Task: estimate the PBEsol result for Sc2V in P-6m2.
Answer: volume per atom 19.1 Å³/atom

Q: What does r2SCAN give for fcc yttrium trihydride?
A: The volume per atom is 8.6 Å³/atom.
When YH3 (P-3c1) is measured, the volume is 9.57 Å³/atom (diffraction).

Q: What does r2SCAN+rVV10 give for FeRu in No. 123 (under uniaxial strain of -0.5% in the [100] direction) (remark: doubtful)?
A: The density of states within about 0.2 eV of the Fermi energy is 1.296 states/eV per atom, the average vF is 4.553 10⁵ m/s, the strain energy per atom is 0.481 meV/atom and the uniaxial stress (tension positive) is -2.555 GPa.

Task: estimate the PBE result for V4C3N in No. 221 (remark: doubtful: it includes the strain energy of another functional's geometry).
Answer: E_form -0.61 eV per atom

Task: estimate the PBE+D3(BJ) result for WReS2Te2 in No. 187.
Answer: mass per unit volume 9.580 g/cm³, average nearest-neighbor distance ⟨dNN⟩ 2.569 angstrom, cell length a 3.242 angstrom, lattice parameter c 13.13 angstrom and average of the 6 shortest interatomic distances from the W site 2.428 angstrom

Q: What does r2SCANh+D4 give for ordered Mg0.625Zn0.375O in No. 160?
A: The calculated band gap is 4.03 eV.

Q: What does PBE+U give for Na2V3O8 in P4bm?
A: The cell length a is 8.969 angstrom and the lattice parameter c is 5.142 angstrom.

Task: estimate the PBEsol result for BaSrCd4Si4 in Cm (+2% biaxial strain in the (001) plane).
Answer: cell length a 12.43 angstrom, b lattice parameter 4.627 angstrom, lattice parameter c 8.847 angstrom, mass per unit volume 5.611 g/cm³, average nearest-neighbor distance ⟨dNN⟩ 2.754 angstrom and distance from silicon to the closest atom in its first coordination shell 2.481 angstrom

Q: What does PBE give for a two-dimensional crystal of GeBi2Te4 (remark: doubtful)?
A: The E_vac − E_CBM is 4.30 eV.

Task: estimate the PBEsol result for Fe7CoNi6 in No. 123.
Answer: volume per atom 10.7 Å³/atom

Q: What does PET-OMat-S (machine-learned potential) give for CoZnO2 in P3m1 (+2.4% biaxial strain in the (0001) plane)?
A: The strain energy per atom is 8.691 meV/atom and the average in-plane normal stress (+ tensile, − compressive) is 4.376 GPa.

Q: What does PW91 give for NaGdGa6 in No. 123 ((110) plane strained biaxially by -4.5%, remaining dimensions unchanged)?
A: The density of states within about 0.2 eV of the Fermi energy is 0.448 states/eV per atom, the spin polarization near the Fermi level is -9.12 % and the maximum local spin moment is 6.968 μ_B.

Q: What does r2SCAN give for a two-dimensional crystal of WReSe4 (ε_biax = +2.4% in plane)?
A: The density of states within about 0.2 eV of the Fermi energy is 0.314 states/eV per atom, the strain energy per atom is 15.08 meV/atom and the avg. in-plane σ2D (tension > 0) is 3.064 N/m.

Task: estimate the revPBE+D3 result for In4GeO8 in No. 12.
Answer: E_form -1.51 eV per atom

Q: What does PET-OMAD-S (machine-learned potential) give for tantala in No. 59 (remark: doubtful)?
A: The volume per atom is 13.8 Å³/atom.
As measured, Ta2O5 (Pmmm) has a volume of 12.73 Å³/atom (diffraction).

Q: What does LDA give for ordered Cd0.5Zn0.5Te in No. 156 (remark: without LO-TO splitting)?
A: The highest Γ-point phonon frequency is 181 cm-1.